Calculated properties

NiAs-type TiSe (P63/mmc), +2% biaxial strain in the (11-20) plane / r2SCAN / density of states within about 0.2 eV of the Fermi energy 0.562 states/eV per atom / total energy per atom referenced to zero strain 8.917 meV per atom / avg. in-plane stress (+ = tension) 4.387 GPa
MnSi2 (manganese disilicide) (No. 181) / optPBE-vdW / mean atomic volume 12.0 Å³/atom
Au2Sb (No. 194) / PBEsol / room-temperature resistivity 14.6 uOhm cm
Mg2NbAg3 (No. 123) / HSE06 (remark: without LO-TO splitting) / highest optical phonon frequency at Γ 223 cm⁻¹
infinite-layer SrCuO2, +1.6% biaxial strain parallel to (001) / PBEsol / density of states within about 0.2 eV of the Fermi energy 0.189 states/eV per atom / average electron speed at the Fermi level 6.477 10⁵ m/s / total energy per atom referenced to zero strain 7.029 meV per atom / avg. in-plane stress (+ = tension) 5.484 GPa
CsY2TlSe4 (P-6m2) / PBEsol / Debye temperature (elastic) 214.0 K
TeO2 (tellurium dioxide) (No. 135) / r2SCAN+D3(BJ) / mean atomic volume 16.2 Å³/atom; vs measured: TeO2 (P41212): volume = 14.66 Å³/atom (diffraction)
CaPdO3 (No. 182) / PBEsol / VRH shear modulus G 46.36 GPa / Hill-averaged Young's modulus 121.4 GPa / elastic tensor component C11 136.3 GPa / elastic tensor component C12 74.74 GPa / elastic tensor component C13 70.14 GPa
MnSiO3 (manganese metasilicate) (No. 148), +0.8% biaxial strain parallel to (0001) / OFR2 / net magnetic moment μ 0.00 μ_B/atom
BaCaZnAu2 (I-4m2) / r2SCAN-L / theoretical band gap 0.00 eV
La2Pt4ZnAg3 (C222), +1% biaxial strain in the (100) plane / SevenNet-l3i5 (machine-learned potential) / lowest Γ-point phonon frequency excluding acoustic modes (imaginary reported as negative) 28.32 cm⁻¹
Sn2MoS3Te3 (No. 156) / r2SCAN+rVV10 / enthalpy of formation -0.27 eV per atom
SrPbCl4 (No. 123) / DD-RSH-CAM+SOC / theoretical smallest direct gap 5.859 eV
CsH2I (No. 59) / HSE06 / theoretical band gap 5.49 eV
NaAgC2 (No. 123) / PBEsol / mean atomic volume 18.2 Å³/atom
LaAuSe2 (Pnnm), on the lattice of LaAuS2 / HSE06 / theoretical smallest direct gap 2.140 eV
MgLa3O (No. 221) / r2SCAN / intraband plasma frequency ω_p (isotropic average) 4.361 eV / ρ × λ (directional average) 13.70 10⁻¹⁶ Ω m²
CaMgAgY (F-43m), +2.4% uniaxial strain along [110] / rMS-RPBEl / mean atomic volume 27.5 Å³/atom
Rb2TlI3 (Immm), +1.5% biaxial strain in the (001) plane / r2SCAN / lowest Γ-point phonon frequency excluding acoustic modes (imaginary reported as negative) 14.98 cm⁻¹
MgScTi (No. 156) / HSE06 / B_0 63 GPa
ScHf2Rh3 (No. 123) / LDA / mean atomic volume 16.2 Å³/atom
Mg2Cd5S7 (No. 160) / r2SCAN / theoretical smallest direct gap 1.943 eV
NaMnSb (No. 129), -0.5% [100] uniaxial strain / HSE06 / mean atomic volume 27.1 Å³/atom
FePbF6 (No. 148), keeping the FeSnF6 lattice / PBEsol (remark: doubtful: the cells may be in different spin or electronic states, so their differences needn't come from the stated change; without LO-TO splitting) / highest optical phonon frequency at Γ 582 cm⁻¹
InGaAl4P6 (No. 156) / r2SCAN / lattice parameter along the a axis 3.919 Å / unit-cell parameter c 19.23 Å / crystallographic density D_x 3.105 g/cm3 / average nearest-neighbour interatomic distance 2.378 Å / minimum first-shell distance around In 2.479 Å / d_max from In to its first coordination shell 2.550 Å
Ga4CN2O (I-42m) / PBEsol (remark: without LO-TO splitting) / highest optical phonon frequency at Γ 765 cm⁻¹
NaB2NbO6 (No. 148) / MACE-MPA-0 (machine-learned potential) / elastic tensor component C44 11.55 GPa / Poisson's ratio ν_H in the Hill approximation 0.243
In2SnGeSe4 (P2/m) / HSE06 / B_0 56 GPa
GaAlS2Se (Cm) / HSE12 / theoretical smallest direct gap 3.469 eV / harmonic mean of the directional hole effective masses 0.971 m₀ / VRH shear modulus G 22.49 GPa / Hill-averaged Young's modulus 54.68 GPa / Poisson's ratio ν_H in the Hill approximation 0.216 / longitudinal sound speed in the polycrystalline material 4.255 km s⁻¹
BaIrNiGa (No. 160) / r2SCAN (remark: doubtful) / room-temperature resistivity 88.0 uOhm cm
LiNbO3-type magnesium titanate / GW (G₀W₀@r2SCAN) / theoretical band gap 5.63 eV; vs measured: MgTiO3 (geikielite, R-3): band gap = 3.7 eV
AuBiW2O8 (No. 2) / PBEsol / mean atomic volume 13.9 Å³/atom